At the PET-MAD-S 1.6 (machine-learned potential) level, Cd3Zn4S6Se [R3m] shows an elastic stiffness c44 of 19.50 GPa, a Poisson's ratio (Hill) of 0.340, a polycrystalline longitudinal sound velocity of 4.533 km s⁻¹, a polycrystalline shear wave velocity of 2.230 km s⁻¹ and a Debye temperature derived from elastic moduli of 264.4 K.
At the HSE06 level, ordered Mg0.5Hg0.5SnP2 [I-4] (ε_[001] = -0.8%, uniaxial) (remark: without LO-TO splitting) shows a highest Γ-point phonon frequency of 368 1/cm.
At the r²SCAN level, ordered In0.5Al0.5Te [I4/mcm] shows a calculated VBM–CBM gap of 0.46 eV.
According to HSEsol, HfZr4S3Se7 [P3m1] has a calculated VBM–CBM gap of 0.94 eV.
According to HLE17, Ca2HfZrGe2O10 [P-1] has a direction-averaged hole mass mh (harmonic mean) of 3.748 m_e.
At the r²SCAN level, ordered MnFeHf0.5Zr0.5Si2 [C222] shows a D(E) averaged from about 0.2 eV below to about 0.2 eV above EF of 0.407 states/eV per atom, a spin polarization near the Fermi level of 25.74 % and a highest spin magnetic moment among all atomic sites of 2.821 μB.
According to HSE06, Ag2Sn3 [P-3m1] (keeping the Ag2In3 lattice) has a D(E) averaged from about 0.2 eV below to about 0.2 eV above EF of 0.323 states/eV per atom.
At the mTASK level, 4H-tin disulfide [P6_3mc] (pressure: 2 GPa) shows a calculated VBM–CBM gap of 2.06 eV. Experiment gives SnS2 (4-layer polytype, P63mc) at ambient pressure a band gap of 2.22 eV (optical absorption).
According to optB88-vdW, Cu2GaAl2 [P-3m1] has a formation enthalpy of -0.11 eV/atom.
According to r2SCAN-L, RhPb2 [Fm-3m] (remark: doubtful) has a D(E) averaged from about 0.4 eV below to about 0.4 eV above EF of 0.590 states/eV per atom.
At the r²SCAN level, CuAl2-type In2Cu [I4/mcm] shows a formation enthalpy of -0.02 eV/atom.
According to r2SCAN+rVV10, η-AuSn4 [Ccce] has a calculated VBM–CBM gap of 0.00 eV.